Simulation summary

As measured, Cu2O (Pn-3m) has a volume of 12.96 Å³/atom (diffraction). We ran r2SCAN+rVV10 on cubic Cu2O in Fd-3m, cubic and found that its average volume per atom is 24 Å³/atom.